Computed values

According to optB86b-vdW, fluorite ThO2 has a volume per atom of 14.6 Å^3/atom. In experiments on it, the volume is 14.63 Å³/atom (diffraction).

At the r²SCANh level, tetragonal Rh2VSn (I4/mmm, tetragonal) shows a volume per atom of 15.2 Å^3/atom. Measurements on it find a volume of 15.04 Å³/atom (diffraction).

According to vdW-DF2, LaCuOS (P4/nmm) has a volume per atom of 18.6 Å^3/atom. As measured, it has a volume of 17.00 Å³/atom (diffraction).

At the BEEF-vdW level, cubic Co2FeSi (Fm-3m, cubic) shows a volume per atom of 11.3 Å^3/atom.

At the vdW-DF3-opt2 level, rutile-type MgH2 shows a volume per atom of 10.1 Å^3/atom. Experiment gives MgH2 (P42/mnm) a volume of 10.27 Å³/atom (diffraction).

At the revTPSS level, monoclinic K2SiO3 (P2_1/c, monoclinic) shows a volume per atom of 17.2 Å^3/atom. In the lab, K2SiO3 (P21/c) shows a volume of 16.80 Å³/atom (diffraction).

According to optB88-vdW, orthorhombic CrCl2 (Pnnm, orthorhombic) has a volume per atom of 22.2 Å^3/atom. When CrCl2 (Pnnm) is measured, the volume is 23.00 Å³/atom (diffraction).

At the r²SCAN level, cubic YCu (Pm-3m, cubic) shows a volume per atom of 20.8 Å^3/atom.

At the optB88-vdW level, L10 PtHg shows a volume per atom of 18.1 Å^3/atom. When it is measured, the volume is 16.88 Å³/atom (diffraction).

At the r²SCAN0 level, monoclinic KBaB5O9 (P2_1/c, monoclinic) shows a volume per atom of 12.3 Å^3/atom. In experiments on KBaB5O9 (P21/c), the volume is 12.29 Å³/atom (296 K, diffraction).

According to r²SCAN-L, cryolite (Na3AlF6) has a volume per atom of 11.5 Å^3/atom. As measured, Na3AlF6 (P21/c) has a volume of 11.75 Å³/atom (diffraction).

At the r²SCAN+rVV10 level, wolframite-type MgMoO4 (P2/c) shows a volume per atom of 10.8 Å^3/atom. Experiment gives MgMoO4 (C2/m) a volume of 13.23 Å³/atom (293 K, diffraction).